formula; symmetry; system; experiment; theory; remark; calculated minimum direct band gap [eV]
cotunnite-type calcium hydride (010) surface; Pnma, #62; thickness t = 7.1 Å; -; PBE0@PBE; doubtful: the step to a band edge, which was taken from another method's bands, may not hold here; 4.731
ordered Rb0.5K0.5Cl (110) surface; P4/mmm, #123; thickness t = 9.8 Å; -; HSE06@PBE; -; 5.984
Ga3P2Sb (11-20) surface; P3m1, #156; thickness t = 6.0 Å; Ga3P2Sb (alloy, F-43m): band gap = 1.65 eV (film); DFT-HSE06; -; 0.841
CaH4CdO4; P2/m; sheet, 1 layer; -; HSE06@PBE; -; 4.492